Calculated properties

SevenNet-0 (machine-learned potential) gives orthorhombic LiCoN (#31) (remark: without LO-TO splitting) a highest zone-center phonon frequency of 500 cm⁻¹.

PET-OMat-S (machine-learned potential) gives rhombohedral RbCoS₂ (#166) (remark: without LO-TO splitting) a highest zone-center phonon frequency of 326 cm⁻¹.

rVV10 predicts that triclinic C₁₄H₁₀Cl₄FeO₂S₇ (#2) (remark: without LO-TO splitting) has a highest zone-center phonon frequency of 3095 cm⁻¹.

PET-OMAD-S (machine-learned potential) predicts that Mg3V2Se8 (R-3m) (remark: without LO-TO splitting) has a highest zone-center phonon frequency of 434 cm⁻¹.

rVV10 gives rhombohedral CBrN (#160) (remark: without LO-TO splitting) a highest zone-center phonon frequency of 2158 cm⁻¹. Measurements on CBrN (Pmmn) find a highest zone-centre phonon of 2190 cm⁻¹ (polycrystal, 78 K, Raman).

PET-OMAD-S (machine-learned potential) predicts that PtAuSn6 (R-3) (remark: without LO-TO splitting) has a highest zone-center phonon frequency of 173 cm⁻¹.

GGA-PBEsol gives tetragonal ordered Ba₂.₅Sr₀.₅LaCd₄ (#139) (remark: without LO-TO splitting) a highest zone-center phonon frequency of 110 cm⁻¹.

r²SCAN gives orthorhombic Rh₃Co₂ (#65) (remark: doubtful; without LO-TO splitting) a highest zone-center phonon frequency of 311 cm⁻¹.